Calculated properties

Experiment gives ScAgSn (P-62m) a volume of 20.94 Å³/atom (293 K, diffraction). ScAgSn in P-6m2 was studied in vdW-DF2, where its atomic volume equals 23 Å3/atom.
BaMgAsH in P3m1 was studied in PET-MAD-S 1.6 (machine-learned potential), where its atomic volume equals 23 Å3/atom.
W2Mo2SeTe7 in Cm was studied in rev-vdW-DF2, where its atomic volume equals 25 Å3/atom.
trigonal PtCo$_{2}$Fe$_{3}$ in P$\bar{3}$m1, #164 was studied in EAM (force field), where its atomic volume equals 11 Å3/atom.
Within DFT-HSE06, rhombohedral Al$_{9}$PdAg$_{5}$ in R3, #146 is found to have an atomic volume of 17 Å3/atom.
orthorhombic Bi$_{4}$Y$_{5}$Sb in Immm, #71 was studied in DFT-PBEsol, where its atomic volume equals 30 Å3/atom.
Within DFT-PBEsol, Sr4In2Ga in R-3m is found to have an atomic volume of 35 Å3/atom.
Within SevenNet-0 (machine-learned potential), Fe4GaAl5 in P4/mmm (remark: doubtful: it relaxed to a cell whose proportions differ from the given one's by over 8%) is found to have an atomic volume of 13 Å3/atom.